DFT results

Lu₂Pt₂O₇ [Fd3̄m], -1.2% biaxial strain in the (111) plane / DFT (r2SCAN) / strong-absorption onset (α = 10 μm⁻¹): 3.224 eV / optical reflectivity at a wavelength of 589 nm: 22.60 % / refractive index at a wavelength of 589 nm: 2.813 / extinction coefficient k at 589 nm: 0.000 / refractive index at a wavelength of 193 nm: 1.911 / extinction coefficient k at 193 nm: 1.258
Ga₆AlN₃As₄ [R3m], on the lattice of Ga6AlN3P4 / hybrid DFT (HSE06) / calculated E_gap: 0.00 eV
Cs₂NaFeI₆ [P3̄m1] / DFT (r2SCAN) / E_f: -1.28 eV/atom
Au₄Li₄Ge [I4/mmm] / DFT (r2SCAN) / V/N: 16.3 Å³ per atom
KBiSSe [R3m], R3m order with 50% unlike pairs / DFT (PBEsol) / average electron effective mass: 0.20 m_0
MgCd₄S₂Se₃ [R3m] / DFT (PBEsol) / hole effective mass (harmonic mean over directions): 0.248 m_0
SrYZn₂Ga₂ [P3̄m1] / HSE03 / average DOS within approximately ±0.2 eV of the Fermi level: 0.338 states/eV per atom
Mg₄HfAg₅ [P4/mmm] / LAK / average DOS within approximately ±0.2 eV of the Fermi level: 0.450 states/eV per atom
TaMo2W3Al2 [C2], -1.5% biaxial strain in the (001) plane / DFT (r2SCAN) / average DOS within approximately ±0.2 eV of the Fermi level: 0.285 states/eV per atom / E_strained − E_unstrained: 12.71 meV/atom / mean in-plane stress (negative in compression): -8.669 GPa
AuCu₂Sn₄ [R3̄m] / DFT (PBEsol) / E_f: -0.10 eV/atom
MnCo3Ge2O8 [Imma] / PBE+U / E_f: -1.76 eV/atom
CsCl-type CaTe, at 1 GPa / DFT (r2SCAN) / calculated E_gap: 0.21 eV [experiment: CaTe (Fm-3m) at ambient pressure: optical gap = 4.1 eV]
Co₇Ag [P6̄m2], -1.2% uniaxial strain along [11-20] / MACE-MPA-0 (machine-learned potential) / E_strained − E_unstrained: 1.141 meV/atom / σ_uniaxial (tensile > 0): -2.627 GPa
HfZr₃Se₁₂ [Cm] / r²SCAN+D3(BJ) / V/N: 23.9 Å³ per atom
SiH₂Br₂ [C2/c] / DFT (LDA) / hole effective mass (harmonic mean over directions): 1.647 m_0
MgZn₆S₆Se [R3m], +2% biaxial strain in the (0001) plane, other dimensions held / DFT (r2SCAN) / hole effective mass (harmonic mean over directions): 0.481 m_0 / E_strained − E_unstrained: 8.273 meV/atom / mean in-plane stress (negative in compression): 3.238 GPa
ZrTaNbSb [I4/mmm] / HISS / V/N: 19.6 Å³ per atom
C₁₂H₁₆Cl₄N₂O₆Pt [P1̄], at 4 GPa / r²SCAN+D3(BJ) / longest C–neighbour distance in the first coordination sphere: 1.477 Å / volume change: -14.81 %
Ni3AgCu4 [P2/m] / PET-OMat-S (machine-learned potential) / Voigt–Reuss–Hill shear modulus: 59.35 GPa / VRH Young's modulus: 158.0 GPa / Poisson's ratio (Voigt–Reuss–Hill average): 0.331 / polycrystalline longitudinal sound velocity: 5.042 km/s / speed of sound (shear waves, polycrystal): 2.534 km/s / θD from elastic constants: 368.7 K
Co₂TiSi₂ [I4/mmm] / WC / average DOS within approximately ±0.2 eV of the Fermi level: 0.549 states/eV per atom
Ti₇Mo [P4/mmm] / PET-OMAD-S (machine-learned potential) / V/N: 16.2 Å³ per atom
Ru₂Co₂Al₇ [C2/m] / BEEF-vdW / average DOS within approximately ±0.4 eV of the Fermi level: 0.589 states/eV per atom
TiGa₁₂ [Im3̄] / PET-OMat-S (machine-learned potential) (remark: without LO-TO splitting) / ω_max(Γ): 203 1/cm
CrRuIrGa [R3m], -1% uniaxial strain along [1-100] / DFT (r2SCAN) / unit-cell parameter a: 4.212 Å / unit-cell parameter c: 10.39 Å / theoretical density: 12.86 g/cm³ / average distance from each atom to its closest neighbor: 2.574 Å / minimum first-shell coordination distance d_min of Ru: 2.572 Å / longest Ru–neighbour distance in the first coordination sphere: 2.602 Å